DFT results

| compound | symmetry | case | functional | remark | result | lab value |
|---|---|---|---|---|---|---|
| orthorhombic Al<sub>3</sub>NbPt<sub>2</sub> | No. 26 | - | LDA | - | electronic DOS in a window of about ±0.4 eV centered on the Fermi energy 0.448 states/eV per atom | - |
| orthorhombic CdPbS<sub>2</sub> | No. 59 | - | HSE06@PBE | - | calculated band-gap energy 1.3 eV | - |
| S<sub>2</sub>Ti | - | sheet | GGA-PBEsol | without LO-TO splitting | highest optical phonon frequency at Γ 386 cm⁻¹ | - |
| orthorhombic LiNOSi | No. 29 | - | mBJ | - | calculated minimum direct band gap 7.414 eV | - |
| cubic Cs<sub>2</sub>I<sub>6</sub>Te | No. 225 | - | GGA-PBEsol | without LO-TO splitting | highest optical phonon frequency at Γ 162 cm⁻¹ | - |
| SnSi7 | P-43m | +1% biaxial strain in the (001) plane, other dimensions held | GW (G₀W₀@PBEsol) | - | calculated band-gap energy 0.6 eV | - |
| W3S4Se2 | - | sheet | r²SCAN | - | calculated band-gap energy 2.0 eV | - |
| Cu3Au-type Pt<sub>3</sub>V | - | - | GGA-PBE | - | mean atomic volume 15 A^3/atom | volume = 14.49 Å³/atom (diffraction) |
| rhombohedral AgAlSSe | No. 160 | +3% biaxial strain in the (0001) plane | GGA-PBE | - | lattice strain perpendicular to the (0001) planes -2.357 % | - |
| hexagonal MoSSe | No. 187 | -2.4% uniaxial strain along [1-100], other dimensions held | PBE+D3(BJ) | - | avg. NN distance r<sub>NN</sub> 2.446 Å; min. Se–1NN distance 2.499 Å; largest Se–ligand distance in the first coordination shell 2.513 Å | - |
| trigonal C<sub>5</sub>Si<sub>3</sub>Ti<sub>2</sub> | No. 156 | -1% uniaxial strain along [0001] | r²SCAN | - | ε<sub>∞</sub> (isotropic average) 10.27; polarization-averaged long-wavelength refractive index 3.205 | - |
| orthorhombic Mo<sub>3</sub>Nb | No. 65 | +2% uniaxial strain along [010], other dimensions held | SCAN | - | electronic DOS in a window of about ±0.2 eV centered on the Fermi energy 0.478 states/eV per atom; mean Fermi speed 7.352 10⁵ m/s | - |
| GeSe | - | sheet | HSE | doubtful: the k-points may have missed a band edge, or a crossing of bands | calculated minimum direct band gap 1.389 eV | - |
| cubic Ce<sub>3</sub>In | No. 221 | -0.75% biaxial strain in the (110) plane | PET-OMat-S (machine-learned potential) | - | mean atomic volume 28 A^3/atom | - |
| orthorhombic GeSc<sub>2</sub>Se<sub>2</sub>Te<sub>2</sub> | No. 44 | - | GGA-PBE | doubtful: the gap is so narrow that the bands may be inverted | m<sub>e</sub>* 0.45 mₑ | - |
| rhombohedral Al<sub>2</sub>LaO<sub>6</sub>Y | No. 155 | - | GGA-PBEsol | - | unit cell dimension a 5.309 Å; cell parameter along the c axis 12.85 Å; theoretical density 5.998 g cm⁻³; avg. NN distance r<sub>NN</sub> 1.983 Å; min. La–1NN distance 2.392 Å; largest La–ligand distance in the first coordination shell 2.392 Å | - |
| orthorhombic FeGe<sub>2</sub>LaPd | No. 22 | -2.4% biaxial strain in the (001) plane, other dimensions held | GGA-PBE | - | electronic DOS in a window of about ±0.4 eV centered on the Fermi energy 0.759 states/eV per atom; largest local magnetic moment (spin contribution) 1.958 Bohr magnetons | - |
| hexagonal Li<sub>6</sub>NSb | No. 187 | - | SCAN | doubtful: it includes the strain energy of another functional's geometry | enthalpy of formation -0.4 eV atom⁻¹ | - |
| tetragonal BiCl₆LiRb₂ | P4/mmm, no. 123 | - | revPBE | - | m<sub>e</sub>* 0.22 mₑ | - |
| orthorhombic B<sub>5</sub>P<sub>4</sub>Sb | No. 44 | - | revPBE+D3(BJ) | - | orientationally averaged effective hole mass (harmonic average) 0.352 mₑ | - |
| rhombohedral ordered Cd<sub>0.8</sub>Zn<sub>0.2</sub>O | No. 166 | - | SevenNet-0 (machine-learned potential) | - | mean atomic volume 13 A^3/atom | - |
| trigonal HfS<sub>2</sub>Se<sub>2</sub>Sn | No. 156 | -3.6% biaxial strain in the (0001) plane, other dimensions held | PBE+D3(BJ) | - | avg. NN distance r<sub>NN</sub> 2.575 Å; min. S–1NN distance 2.518 Å; largest S–ligand distance in the first coordination shell 2.555 Å | - |
| trigonal ordered Si<sub>0.5</sub>Ge<sub>0.5</sub> | No. 156 | +1.5% uniaxial strain along [0001] | SCAN | - | calculated band-gap energy 0.4 eV | Si0.5Ge0.5 (alloy, amorphous): optical gap = 1.45 eV (film, hydrogenated a-Si,Ge:H, about 50 at.% Ge, glow discharge, Tauc plot) |
| rhombohedral CdF<sub>4</sub>Sr | No. 166 | - | PET-MAD-S 1.6 (machine-learned potential) | - | lowest q = 0 optical phonon frequency ν<sub>opt</sub> (minus sign if imaginary) 85.31 cm⁻¹ | - |
| rhombohedral Bi<sub>2</sub>SeTe<sub>2</sub> | No. 160 | - | rev-vdW-DF2 | - | calculated band-gap energy 0.4 eV | Bi2SeTe2 (R-3m): band gap = 0.3 eV |
| orthorhombic MoNTi | No. 74 | +1% uniaxial strain along [010] | PW91 | - | calculated band-gap energy 0.0 eV | - |
| In₄Te₂SeS | - | 2D form, -1.5% uniaxial strain along a shortest lattice vector | LDA | doubtful | valence band maximum below the vacuum level 5.4 eV | - |
| Sb2Te3 | R-3m | -1.5% biaxial strain in the (0001) plane | CHGNet 0.3.0+D3(BJ) (machine-learned potential) | - | lowest q = 0 optical phonon frequency ν<sub>opt</sub> (minus sign if imaginary) 16.08 cm⁻¹ | - |
| hexagonal HfMoN<sub>2</sub> | No. 187 | - | PET-OMat-S (machine-learned potential) | - | bulk modulus 298 GPa | - |
| FeNi5 | P-3m1 | at 2 GPa | WC | - | electronic DOS in a window of about ±0.2 eV centered on the Fermi energy 1.363 states/eV per atom; spin polarization around the Fermi energy -74.67 %; largest local magnetic moment (spin contribution) 2.603 Bohr magnetons | - |
| monoclinic GaIn<sub>2</sub>N<sub>5</sub>Sc<sub>2</sub> | No. 8 | - | HSEsol | - | calculated minimum direct band gap 3.083 eV | - |
| rhombohedral BiS<sub>3</sub>Sb<sub>3</sub>Te<sub>3</sub> | No. 160 | -3% uniaxial strain along [100] | PET-OMat-S+D3(BJ) (machine-learned potential) | - | mean atomic volume 28 A^3/atom | - |